Calculated properties

According to GGA-PBEsol, Zr5TaSi4 (space group P4/m, tetragonal) has a volume of 18 Å³/atom.
According to MACE-MPA-0 (machine-learned potential), SrHOCl (space group P63mc, hexagonal) (+1.5% biaxial strain in the (11-20) plane) has a volume of 20 Å³/atom.
In experiments on La2NiO4 (Cmce) at ambient pressure, the volume is 13.39 Å³/atom (diffraction). At the GGA-PBEsol level, low-temperature orthorhombic La2NiO4 (at 5 GPa) shows a volume of 13 Å³/atom.
At the r²SCAN level, Ga3AlPBi3 (space group Pmm2, orthorhombic) shows a volume of 29 Å³/atom.